DFT results

InGa4YN6 (space group P3m1) (biaxially strained by -0.5% in the (0001) plane) was studied in DFT-PBEsol, where its strain along the (0001) plane normal equals 0.304 %.
Within PET-OMAD-S (machine-learned potential), Ti3Mo3Co7 (space group R3m) (-0.75% biaxial strain in the (11-20) plane) is found to have a strain-induced change in total energy of 1.776 meV/atom and an average in-plane normal stress (+ tensile, − compressive) of -3.148 GPa.
Within DFT-PBEsol, SiGe3 (space group P-4m2) is found to have an elastic stiffness c33 of 126.1 GPa, an elastic stiffness c44 of 64.77 GPa, a ν (Hill average) of 0.212, a hardness (Vickers, empirical estimate) of 8.007 GPa, a vL (polycrystal) of 5.594 km s⁻¹ and a polycrystalline shear wave velocity of 3.381 km s⁻¹.
Ge2Si (space group Cmcm) was studied in DFT-PBEsol, where its compression modulus equals 72 GPa.
In3As2Sb (space group P3m1) was studied in DFT-PBE (remark: doubtful: it includes the strain energy of another functional's geometry), where its ΔHf equals -0.2 eV/atom.
In3GaTe2Se2 (space group F222) (+1% biaxial strain in the (100) plane) was studied in DFT-PBE, where its volume per atom equals 31 A^3/atom.
Within DFT-PBEsol, Mg4S3Te (space group Cm) is found to have a ΔHf of -1.2 eV/atom.
Within revPBE, PtAu (space group P-6m2) (biaxially strained by +0.75% in the (0001) plane) is found to have an average electron speed at the Fermi level of 6.755 10⁵ m/s, a strain-induced change in total energy of 1.551 meV/atom and an average in-plane normal stress (+ tensile, − compressive) of 2.095 GPa.
Within PET-OMat-S (machine-learned potential), NaBaHfBiO6 (space group F-43m) is found to have a volume per atom of 15 A^3/atom.
Within DFT-PBE, SnZr2CGe2 (space group I-4m2) is found to have a mean density of states in a window of roughly ±0.2 eV centred on EF of 0.423 states/eV per atom.
Within SevenNet-0+D3(BJ) (machine-learned potential), TiSn3S4Se4 (space group P3m1) is found to have a volume per atom of 23 A^3/atom.
SrPbF4 (space group P4/nmm) (keeping the BaPbF4 lattice) was studied in rev-vdW-DF2 (remark: doubtful), where its hole conductivity effective mass (directional harmonic mean) equals 5.364 mₑ.
In3SbSeTe5 (space group Cm) was studied in DFT-PBEsol, where its volume per atom equals 30 A^3/atom.
cubic ReO3 (space group Pm-3m) (at 15 GPa) was studied in revPBE (remark: doubtful), where its mean density of states in a window of roughly ±0.2 eV centred on EF equals 0.208 states/eV per atom.
Within DFT-PBE, B2 TiCu (space group Pm-3m) is found to have a volume per atom of 15 A^3/atom. Experiment gives TiCu (P4/mmm) a volume of 14.08 Å³/atom (diffraction).
Within r2SCAN+D3(BJ), In8TeSSe6 (space group Cm) (biaxially strained by +1.6% in the (100) plane) is found to have a hole conductivity effective mass (directional harmonic mean) of 0.185 mₑ.
Within MS2, TiSiO4 (space group I-4) (remark: doubtful) is found to have a hole conductivity effective mass (directional harmonic mean) of 1.675 mₑ.
A two-dimensional crystal of As4S3Se3 was studied in DFT-PBE, where its ΔHf equals -0.1 eV/atom.
Within DFT-r2SCAN, Ge2Si5C5 (space group Cm) (at a pressure of 12 GPa) is found to have an average nearest-neighbor distance of 1.798 Å.
Within rev-vdW-DF2, Bi2CoAlO6 (space group Pmm2) (biaxially strained by -2.4% in the (001) plane) (remark: not the ground state) is found to have a first-shell Bi bond distance (max.) of 2.320 Å and a strain along the (001) plane normal of 2.614 %.
Within DFT-r2SCAN, Cd3HgSTe3 (space group Pm) (remark: doubtful: the gap is so narrow that the bands may be inverted) is found to have a CBM effective mass of 0.05 mₑ.
2H beta-GaSe (at a pressure of 1.5 GPa) was studied in DFT (LDA), where its frequency of the lowest Γ-point optical mode (negative values denote imaginary frequencies) equals 25.16 cm⁻¹.
Within DFT-PBEsol, Ga2AsP (space group Cm) (-1% axial strain in the [001] direction) is found to have an a of 6.780 Å, a lattice constant b of 11.74 Å, a c of 6.377 Å, a density ρ of 4.814 g/cc, an average nearest-neighbor distance of 2.371 Å and a minimum first-shell coordination distance d_min of P of 2.341 Å.
Ti3VO8 (space group Cm) was studied in MACE-MPA-0+D3(BJ) (machine-learned potential), where its compression modulus equals 163 GPa.
Hf2CN (space group R-3m) was studied in DFT-PBE, where its a equals 3.257 Å, its c equals 15.97 Å, its density ρ equals 13.01 g/cc and its average nearest-neighbor distance equals 2.297 Å.
Ag2CuIn (space group Pmm2) was studied in DFT-PBEsol, where its volume per atom equals 16 A^3/atom.
Within PBEsol+U, CoZn5O6 (space group Cm) (remark: not the ground state) is found to have a net magnetic moment μ of 0.3 Bohr magnetons per atom.
Within DFT-PBEsol, Li3Zn (space group Fm-3m) (keeping the Li3Au lattice) is found to have a mean density of states in a window of roughly ±0.2 eV centred on EF of 0.438 states/eV per atom, an average electron speed at the Fermi level of 7.554 10⁵ m/s, a G_VRH of 10.60 GPa, a Hill-averaged Young's modulus of 28.57 GPa, an elastic stiffness c11 of 34.60 GPa and an elastic stiffness c12 of 29.66 GPa.
Within PBE+D4, CdZn2O3 (space group Imm2) is found to have a calculated Eg of 0.1 eV.
GeSiO4 (space group Cmmm) was studied in SevenNet-l3i5 (machine-learned potential), where its G_VRH equals 154.6 GPa, its Hill-averaged Young's modulus equals 382.2 GPa, its ν (Hill average) equals 0.236, its vL (polycrystal) equals 9.287 km s⁻¹, its polycrystalline shear wave velocity equals 5.459 km s⁻¹ and its Debye temperature from elastic constants equals 873.0 K.
Within PET-MAD-S 1.6 (machine-learned potential), spinel ZnIn2O4 (-1.2% axial strain in the [001] direction) is found to have a volume per atom of 13 A^3/atom.
Within DFT-PBEsol, Mg2PdZn (space group P4/mmm) (+1% axial strain in the [001] direction) is found to have an a of 3.198 Å, a c of 6.397 Å, a density ρ of 5.593 g/cc, an average nearest-neighbor distance of 2.745 Å, a minimum first-shell coordination distance d_min of Pd of 2.720 Å and a first-shell Pd bond distance (max.) of 2.720 Å.